Computed values

V2Al5 (P4/mbm) (uniaxial strain ε = -1% along [100]) was studied in DFT (PBEsol), where its calculated energy band gap equals 0.00 eV.
Ga-I ((100) in-plane biaxial strain of +3.6%) was studied in DFT (PBE), where its cell length a equals 4.451 Å, its cell length b equals 8.037 Å, its lattice parameter c equals 4.740 Å, its ρ equals 5.462 g/cc, its mean NN distance equals 2.593 Å and its minimum first-shell coordination distance d_min of Ga equals 2.593 Å. Experiment gives Ga (Cmce) a = 4.511, b = 7.645, c = 4.517 Å (diffraction, on the paper's own axes). Experiment gives unstrained Ga (Cmce) a density of 5.904 g/cm³ (near STP).
Within r2SCAN meta-GGA, TaNbP2 (P-6) is found to have a ρ of 7.721 g/cc, a mean NN distance of 2.439 Å, a cell length a of 6.177 Å, a lattice parameter c of 6.557 Å and an average P-site bond length (5 nearest neighbors) of 2.498 Å.
Within DFT (PBE), CuGaSSe (P3m1) ((11-20) in-plane biaxial strain of +1%) is found to have a DOS within ~0.2 eV of EF of 0.272 states/eV per atom, an average Fermi velocity of 2.362 10⁵ m/s, a total energy per atom referenced to zero strain of 1.277 meV atom⁻¹ and an average in-plane stress (tensile positive) of 0.968 GPa.
YNbO4 (P21) was studied in rev-vdW-DF2, where its electron effective mass m* equals 1.66 mₑ.
Within DFT-LDA, Sc2NF2Br (P-6m2) is found to have a heat of formation of -2.84 eV atom⁻¹.
Within DFT (PBE), NiAuSn8 (C222) (+1.5% uniaxial strain along [001]) is found to have a DOS within ~0.2 eV of EF of 0.424 states/eV per atom and a uniaxial stress (tension positive) of 1.280 GPa.
Within PBE+rVV10L, InGa3Se4 (P3m1) (uniaxial strain ε = -1.5% along [11-20]) is found to have a calculated energy band gap of 0.61 eV.
Within HSE06 hybrid DFT, a 2D form of BiSb3Se6 (remark: doubtful) is found to have an ionization potential of 5.65 eV.
Be3ZnS2Se2 (P3m1) was studied in MACE-MPA-0 (machine-learned potential), where its Voigt–Reuss–Hill shear modulus equals 42.62 GPa, its E_VRH equals 108.6 GPa, its elastic tensor component C11 equals 136.2 GPa, its elastic tensor component C12 equals 53.52 GPa, its elastic tensor component C13 equals 42.05 GPa and its elastic tensor component C33 equals 176.7 GPa.
Within DFT (PBE), HfRuN2 (P-3m1) is found to have a ρ of 11.53 g/cc, a mean NN distance of 2.218 Å, a cell length a of 3.058 Å, a lattice parameter c of 5.468 Å and an average Ru-site bond length (6 nearest neighbors) of 2.204 Å.
TiVC2 (P4/mmm) was studied in DFT-LDA, where its DOS within ~0.2 eV of EF equals 0.415 states/eV per atom and its average Fermi velocity equals 4.319 10⁵ m/s.